* MnO (manganese monoxide) (R-3m, no. 166): PBEsol volume per atom 10 Å³/atom [measured: MnO (Fm-3m): volume = 10.96 Å³/atom (diffraction)]
* NaLiSiH6 (F-43m, no. 216): PET-OMAD-S (machine-learned potential) volume per atom 10 Å³/atom
* Ba2SrTi3O9 (Pmm2, no. 25): rigid-ion Morse (force field) (remark: doubtful) volume per atom 13 Å³/atom
* MgZnO2 (R-3m, no. 166), +1% uniaxial strain along [11-20]: rigid-ion Morse (force field) volume per atom 9 Å³/atom
* TiGe (F-43m, no. 216): SevenNet-l3i5 (machine-learned potential) volume per atom 26 Å³/atom
* Zn5Se2Te3 (R3m, no. 160), -1% biaxial strain in the (10-10) plane: PBE volume per atom 27 Å³/atom
* CrFeNb2O8 (Imm2): PBE+U volume per atom 12 Å³/atom
* FeCoNi2B2 (Fmm2, no. 42), +1.2% uniaxial strain along [010]: SevenNet-l3i5 (machine-learned potential) volume per atom 9 Å³/atom